Calculated properties

Compound	Symmetry	Case	Method	Remark	Work function [eV]	experiment
HgIn(11-20) surface	R-3m	7.4 Å film	PBE+D3	-	4.0	-
HfTa2C3	I4/mmm	(001) surface, 20.2 Å film	DFT (PBEsol)	-	3.7	-
TiSnSe4	C2/m	2D form, 1 layer	DFT (PBEsol)	-	5.7	-
ZrSeTe	P3m1	sheet, 1 layer	PBE+D3(BJ)	doubtful	4.9	-
WReSe4	Cm	2D form, 1 layer	optB88-vdW	-	4.4	-
GeSb2Se2Te2	R3m	sheet, 2 layers	HSE06 hybrid DFT	doubtful: the step to a band edge, which was taken from another method's bands, may not hold here	6.3	-
WPtNi(010) surface	Imm2	5.6 Å film	DFT (PBEsol)	-	5.0	-
TiNiCu(110) surface	I4mm	8.7 Å film	DFT-LDA	-	4.8	-
PtIn2	-	thin (111)-oriented layer, about 15 Å thick, with Sn for the outermost In	DFT-LDA	-	4.6	-
NiZn	-	thin (110)-oriented layer, about 12 Å thick, with Li for the outermost Zn	DFT (PBE)	-	3.8	-
TaWS4	-	neutral W antisite on the Ta site in a sheet, 36-atom cell	DFT-LDA	-	6.0	-
TaWC(11-20) surface	P3m1	6.1 Å film	r2SCAN+rVV10	-	4.1	-
Au (gold)	Fm-3m	(111) facet, 9.6 Å film	r2SCAN meta-GGA	-	5.2	work function = 5.31 eV (fcc, (111) face)
Ga2CO	P3m1	(11-20) surface, 9.9 Å film	DFT (PBEsol)	-	5.0	-
α-aluminum(110) surface	-	5.7 Å film	WC	-	4.2	work function = 4.3 eV (fcc, (110) face, ultraviolet photoemission)
In2SSe2	-	Pb replacing In (next to 1 S and 3 Se) in a sheet, 12.5% Pb	r2SCAN meta-GGA	doubtful	6.1	-
CoNiSi4(11-20) surface	R-3m	7.5 Å film	DFT (PBE)	-	5.0	-
NiFe	Pmmn	(100) surface, 7.5 Å film	r2SCAN meta-GGA	-	4.1	-
ThCoSi3(100) surface	I4mm	10.3 Å film	r2SCAN+rVV10	-	4.1	-
PbS (lead sulfide)	-	neutral vacancy on the Pb sublattice in a sheet, 36-atom cell	r2SCAN+rVV10	-	4.9	-
tetragonal molybdenum dioxide(100) surface	-	9.3 Å film	DFT (PBE)	-	4.7	MoO2 (P21/c): work function = 5.9 eV (photoemission spectroscopy)
CaNi2P2(100) surface	I4/mmm	3.9 Å film	DFT (PBE)	-	3.7	-
ordered Zr0.25Ti0.75N(010) surface	C2/m	4.6 Å film	r2SCAN+D3(BJ)	-	2.9	-
RuAl2(10-10) surface	P-3m1	4.9 Å film	DFT (PBEsol)	-	4.5	-
Si2AsP	-	Ge substituting for As (site 2 of 3) in a sheet, 16.7% Ge	SCAN	-	5.8	-
Ti2ZrCN2	I4mm	(110) surface, 6.5 Å film	DFT-LDA	-	3.4	-
Si2CGe(100) surface	Pmn2_1	5.0 Å film	DFT (PBEsol)	-	5.0	-
ordered Hf0.5Zr0.5Si	-	thin (010)-oriented layer, about 11 Å thick (on the ordered crystal's own axes), with Ta for the outermost Zr	DFT (PBE)	-	4.4	-
D019 MoCo3(0001) surface	-	6.1 Å film	r2SCAN meta-GGA	doubtful	5.0	-
Ti2CrN3(110) surface	I4/mmm	6.3 Å film	DFT (PBE)	-	3.2	-
PtNiSe2	R3m	2D form, 2 layers	DFT-LDA	doubtful	5.3	-
Cu	Fm-3m	(001) surface, 14.3 Å film	DFT (PBE)	-	4.7	work function = 4.59 eV (fcc, single crystal, (001) face)